Formula  Space group  Case  measured  Theory  Remark  Result
Ti2Nb5  R-3m  -  -  MACE-MPA-0 (machine-learned potential)  -  formation enthalpy 0.01 eV per atom
Y2Zn2Cd  P4/mbm  on the lattice of Y2Zn2In  -  GGA-PBEsol  doubtful  density of electronic states g(E) within roughly 0.2 eV on either side of the Fermi level 1.063 states/eV per atom
ordered Mg₀.₁₂₅Cd₀.₇₅Zn₀.₁₂₅S  #111  -  -  TM  -  directionally averaged hole effective mass (harmonic mean) 0.399 mₑ
ordered Ga₀.₅In₀.₅P₀.₆₂₅As₀.₃₇₅  #25  -  -  GGA-PBEsol  -  directionally averaged hole effective mass (harmonic mean) 0.093 mₑ
C₁₆H₂₈AgN₂O₂  #15  -  -  CAM-B3LYP  doubtful: the cells may be in different spin or electronic states, so their differences needn't come from the stated change  calculated band gap 1.79 eV
In₄Hf₂SiO₁₂  #1  -  -  GGA-PBEsol  doubtful  directionally averaged hole effective mass (harmonic mean) 4.220 mₑ
W3MoSe6Te2  Pmm2  +2.25% shear strain between [010] and [001]  -  r²SCAN+D3(BJ)  -  CBM effective mass 0.59 mₑ
La2Ni4P3  I-4m2  -  -  HSE  -  density of electronic states g(E) within roughly 0.2 eV on either side of the Fermi level 0.198 states/eV per atom; Voigt–Reuss–Hill shear modulus 68.34 GPa; Young's modulus (Voigt–Reuss–Hill average) 175.4 GPa; C11 240.3 GPa; C12 80.67 GPa; C13 85.19 GPa
CP₂OSe₂  #19  -  -  r²SCAN+D3(BJ)  -  calculated min. direct gap 0.942 eV
CrNi₆P  #123  -  -  MVS  -  max. atomic spin moment m_s 2.959 Bohr magnetons
AgCu₄NiSn₂  #6  -  -  r²SCAN  -  formation enthalpy 0.05 eV per atom
Fe₂NiB  #82  uniaxial strain ε = +0.5% along [001]  -  HSE  -  density of electronic states g(E) within roughly 0.4 eV on either side of the Fermi level 0.326 states/eV per atom; spin polarisation near the Fermi level -38.24 %; max. atomic spin moment m_s 3.132 Bohr magnetons
ordered Ta₀.₅Nb₀.₅Co₂  #186  ferromagnetic  -  r²SCAN  doubtful  atomic volume 13.0 A^3/atom
InRhCo₂C  #123  -  -  DFT-LDA  -  calculated band gap 0.00 eV
C₁₈H₁₀Cl₂N₂O₄  #14  -  -  r²SCAN+D3(BJ)  -  lattice parameter a 12.03 Å; lattice constant c 17.46 Å; ρ 1.800 g cm⁻³; average distance from each atom to its closest neighbor 1.201 Å; lattice parameter β (conventional cell) 114.3 °
PdCu₄  #84  (001)-plane biaxial strain: +2.4%  unstrained PdCu4 (P42/m): a = 5.826, c = 7.328 Å (diffraction)  r²SCAN  -  lattice parameter a 5.978 Å; lattice constant c 6.926 Å; ρ 9.678 g cm⁻³; average distance from each atom to its closest neighbor 2.525 Å; d_min(Pd–first shell) 2.540 Å; first-shell Pd bond distance (max.) 2.743 Å
Y₄HfNi₅  #123  -  -  MACE-MPA-0 (machine-learned potential)  without LO-TO splitting  highest phonon wavenumber at q = 0 (without LO–TO splitting) 156 cm-1
CsAuBr2  P4/nmm  -  -  PBEsol+D3(BJ)  -  atomic volume 31.4 A^3/atom
Li2Ga2Se3Te  C2  -  -  SevenNet-0 (machine-learned potential)  -  Voigt–Reuss–Hill shear modulus 11.83 GPa; Young's modulus (Voigt–Reuss–Hill average) 31.32 GPa; polycrystalline Poisson's ratio ν (Hill average) 0.323; longitudinal sound speed in the polycrystalline material 3.289 km s⁻¹; transverse sound velocity v_t of the polycrystalline aggregate 1.680 km s⁻¹; Debye temperature from elastic wave velocities 190.1 K
Pt₂CoNiAl₄  #99  -  -  HSE12  -  calculated band gap 0.00 eV
In₇P₅As₂  #119  (100)-plane biaxial strain: +4.5%  -  r²SCAN  -  calculated band gap 0.00 eV
NiAs-type titanium monotelluride  #194  under an applied pressure of 1.5 GPa  TiTe (P63/mmc) at ambient pressure: volume 20.34 Å³/atom (diffraction)  r²SCAN  -  atomic volume 21.0 A^3/atom
CaCuF₆  #12  -  -  HSE  -  magnetic moment per atom 0.12 μB/atom
fct iron platinum  -  strained +1.5% in shear between [110] and [001]  unstrained FePt (P4/mmm): net moment 1.7 μB/atom  DFT-LDA  -  magnetic moment per atom 1.54 μB/atom
anti-ReO3 copper nitride  -  -  volume 13.87 Å³/atom (diffraction)  r²SCAN-L  -  atomic volume 13.9 A^3/atom
V₂FeIr₉  #123  -  -  r²SCAN  not the ground state  incompressibility 331 GPa
In₄GeP₂Te  #121  -  -  r²SCAN  -  calculated band gap 0.30 eV
Zr₃TaC₂  #164  -  -  GGA-PBEsol  -  atomic volume 15.9 A^3/atom
MgNi₂Ga  #225  same cell size and shape as MgPd₂Ga  -  HSE  -  density of electronic states g(E) within roughly 0.2 eV on either side of the Fermi level 0.199 states/eV per atom; spin polarisation near the Fermi level 24.38 %; max. atomic spin moment m_s 0.714 Bohr magnetons
B2Al5As4Bi3  R3m  -  -  OFR2  -  density of electronic states g(E) within roughly 0.4 eV on either side of the Fermi level 0.120 states/eV per atom
Au2AgSb  P4/mmm  -  -  r²SCAN  -  formation enthalpy 0.07 eV per atom
TiZnCd2  P4/mmm  -  -  TM  -  calculated band gap 0.00 eV